formula  space group  case  experimental value  method  result
Ta₂GaC MAX phase  -  chlorine in an interstitial position  -  DFT (r2SCAN)  binding energy of one added Cl atom -2.22 eV; volume that one added Cl atom takes up 18.2 Å³; change of the cell's net moment with one Cl atom added 0.00 μB
MnTa₂Te₆ (2 0 1̄) surface  C2/m  -  -  r²SCAN+rVV10  surface energy 0.22 J/m²
BiAsO4  I41/a  (101) surface  -  r²SCAN+rVV10  surface energy 0.76 J/m²
CuAu-ordered InAlAs2  P-4m2  -  -  DFT (r2SCAN)  electronic permittivity by r2SCAN 9.89
C₃H₃O₃N₇  P1̄  -  -  r²SCAN+rVV10  density 1.84 g/cm³; energy above competing phases 579 meV/atom; cohesive energy 4.48 eV/atom
SbXe8I7F56  I4  (110) surface  -  r²SCAN+rVV10  surface energy 0.16 J/m²
tungsten aluminium boride MAB phase (1 5 0) surface  -  -  -  DFT (r2SCAN)  work function 4.56 eV
lithiotantite (LiTa₃O₈)  -  -  -  r²SCAN+rVV10  magnetic moment 0.00 μB per atom
santarosaite (copper(II) metaborate)  -  -  volume = 8.90 Å³/atom (diffraction)  r²SCAN+U  volume 8.8 Å³ per atom
Li₅NbO₅  C2/m  -  -  hybrid DFT (HSE06)  computed least direct gap 4.77 eV
BiTeO₄  Cc  -  -  DFT (r2SCAN)  volume 14.0 Å³ per atom
Sr2FeSbO6  C2/m  -  -  hybrid DFT (HSE06)  computed band gap 3.48 eV
PbMgO₃  R3c  -  -  DFT (r2SCAN)  formation energy -1.79 eV per atom
Sc₆SbSe₃  P2₁/m  -  -  DFT (r2SCAN)  formation energy -1.28 eV per atom
NbV2  Fd-3m  (311) surface  -  DFT (r2SCAN)  work function 3.94 eV
ZrWMo (1 1 0) surface  Imma  -  -  DFT (r2SCAN)  work function 3.83 eV
CaNi₂F₆  P3̄1m  -  -  hybrid DFT (HSE06)  computed least direct gap 6.38 eV
Y₅ScN₆  C2/m  substitutional chromium impurity at the yttrium site  -  the study of a defect in HSE06 (with r²SCAN's lattice and size correction)  defect's donor level by HSE06, below the conduction-band bottom 0.90 eV; defect's deepest level by HSE06, from the nearer band edge 0.17 eV
CaBe7Cd8Ge16P32  I-4  no spin  -  r²SCANh  volume 20.3 Å³ per atom
Hf₅ZrN₆  C2/m  anion: N  -  DFT (r2SCAN)  energy of hydrolysis to NH3 -1.79 eV per H₂O
MoCoPt₂  P4/mmm  neutral cobalt vacancy, Co-rich conditions  -  DFT (r2SCAN)  formation energy 1.23 eV
Ba5Sb2O2  Pnma  (011) surface  -  DFT (r2SCAN)  surface energy 0.52 J/m²
NiSiO₃ (nickel metasilicate)  R3̄  -  -  r²SCAN+U+rVV10  volume 8.7 Å³ per atom
SmMn6Ge6  P6/mmm  (10-11) surface  -  RPBE  surface energy 1.28 J/m²
Cs2Hg2NiBr8  C2/m  -  -  r²SCAN+rVV10  shear modulus 7 GPa; Young's modulus 17 GPa
Sr₄Bi₆O₁₉  I23  neutral bismuth vacancy  -  DFT (r2SCAN)  change of the net moment by a vacancy 1 μB
Zr₂Mn₃Ni (011̄5) surface  R3̄m  -  -  DFT (r2SCAN)  surface energy 2.05 J/m²
monoclinic yttrium sesquioxide  C2/m  -  Y2O3 (Ia-3): shear modulus = 65 GPa, Young's modulus = 174 GPa (ceramic)  r²SCAN+rVV10  shear modulus 71 GPa; Young's modulus 185 GPa
Ta3P  P42/n  (210) surface  -  DFT (r2SCAN)  surface energy 2.58 J/m²
K₂Hg₆Sn  P3̄m1  -  -  DFT (r2SCAN)  mean surface energy of the equilibrium shape 0.29 J/m²; share of the equilibrium shape on its main form of face 41 %; flatness of the equilibrium shape 1; elongation of the equilibrium shape 1.14; sphericity of the equilibrium shape 0.95; formation energy of a 5 nm particle -0.164 eV per atom
Fe4Pt5Zn  P4/mmm  -  -  DFT (r2SCAN)  formation energy -0.40 eV per atom
Li₂SnS₃  C2/c  -  -  r²SCAN+rVV10  formation energy -1.07 eV per atom